Crystal	Space group	Case	Functional	Remark	Result	observed
orthorhombic NaInTe	Cmcm	(0 1 0)-oriented surface	r²SCAN	-	surface formation energy 0.17 J/m2	-
orthorhombic Ac2CdO4	Pbca	-	HSE06	-	computed smallest valence-to-conduction band separation at the same k-point 3.05 eV; computed fundamental gap including spin–orbit effects 3.05 eV	-
tetragonal Ta2NbW4Re2	I4/mmm	(1 1 2)-oriented surface	r²SCAN	-	E_vac − EF 4.51 eV	-
Lu2CuAl	P4/mmm	(111) surface	PBEsol	-	surface formation energy 1.48 J/m2	-
Zr3O5Cl2	C2/m	-	r²SCAN	-	ΔHf -3.28 eV per atom	-
monoclinic Rb6MnW2O12	C2/m	-	r2SCAN+U	-	ΔHf -2.09 eV per atom	-
rhombohedral Zr9Sn3C8	R-3m	compare: mixture	RPBE	-	V_RPBE 15.62 Å^3/atom; E_form (GGA-RPBE) -0.645 eV per atom	-
monoclinic In32GeBi30Te	Cm	-	r2SCAN+rVV10	-	ΔHf -0.02 eV per atom	-
orthorhombic BaPdS	Cmcm	-	HSE06	-	computed smallest valence-to-conduction band separation at the same k-point 0.78 eV	-
monoclinic Te3SO12	P21	-	r2SCAN+D4	-	shear modulus μ 58 GPa; Young's modulus 131 GPa	-
tetragonal Mg5RhPd5Pb	P4/nmm	-	r²SCAN	-	mean atomic volume 16.2 Å^3/atom	-
rhombohedral Ca3Hf5Zr2N10	R-3m	(0001)-oriented surface	r²SCAN	-	surface formation energy 1.73 J/m2	-
spinel ZnGa2O4	Fd-3m	-	a search for hops corrected in HSE06 (with a learned potential, which alone relaxed some or all structures)	here with no correction for the supercell's size	V_O hopping barrier E_mig for the easiest percolating pathway at the HSE06 level 1.26 eV	-
orthorhombic KVO3	Pbcm	-	r²SCAN	-	ΔHf -2.54 eV per atom	formation enthalpy -1170 kJ/mol (orthorhombic)
monoclinic LiAl5Te8	C2	(1 1 1)-oriented surface	r2SCAN+rVV10	-	surface formation energy 0.52 J/m2	-
monoclinic Y4RhSn4	C2/m	(0 0 1)-oriented surface	r²SCAN	-	surface formation energy 0.94 J/m2	-
monoclinic In4O5(NO3)2	P2/c	-	rev-vdW-DF2	-	ΔHf -1.08 eV per atom	-
Sb2O3(SO4)2	R32	-	r2SCAN+rVV10	-	shear modulus μ 43 GPa; Young's modulus 100 GPa	-
monoclinic TbCuS2	P21/c	-	r2SCAN+rVV10	-	ρ_calc 6.47 g/cm3; formation energy ΔEcp relative to the most competing phases -26 meV atom⁻¹	-
K2Nb5O8	P4mm	(001) surface	r²SCAN	-	surface formation energy 0.55 J/m2	-
trigonal PtSnS4	P-3m1	(01-14)-oriented surface	r2SCAN+rVV10	-	surface formation energy 0.64 J/m2	-
orthorhombic RbLiHfS3	Cmcm	-	r²SCAN	-	ρ_calc 4.45 g/cm3; formation energy ΔEcp relative to the most competing phases 6 meV atom⁻¹; cohesion energy 4.66 eV per atom	-
cubic Lu2Ni2O7	Fd-3m	(2 1 1)-oriented surface, spin polarization neglected	r²SCAN	-	surface formation energy 1.89 J/m2	-
monoclinic ordered Cs2In1.5Al0.5SiP4	C2	-	r2SCAN+rVV10	-	Wulff shape elongation 1.03	-
NdOsB4	Pbam	(211) surface	r²SCAN	-	E_vac − EF 3.92 eV	-
α-Cu2V2O7	-	(1 1 0)-oriented surface	r²SCAN	-	ionization potential 7.60 eV	-
monoclinic K2CN2	C2/m	-	r2SCAN+rVV10	-	shear modulus μ 15 GPa; Young's modulus 39 GPa	-
LiPtRhO4	Imma	-	r²SCAN	-	magnetic moment 0.00 Bohr magnetons per atom	-
cubic CuSe	F-43m	(1 1 1)-oriented surface, slab: large	r²SCAN	-	ΔE_COOH* (r2SCAN) -0.80 eV	-
orthorhombic CuTa12Mo11O48	Fmm2	-	r2SCAN+U	-	site magnetic moment (max.) 1.74 μ_B; volume magnetization μ0M 0.00 T	-
LaSbSe4	P21/m	(114) surface	r2SCAN+D4	-	surface formation energy 0.40 J/m2	-
trigonal CaMg2N2	P-3m1	-	HSE06	-	computed smallest valence-to-conduction band separation at the same k-point 3.30 eV	band gap 3.25 eV (powder, optical reflectance)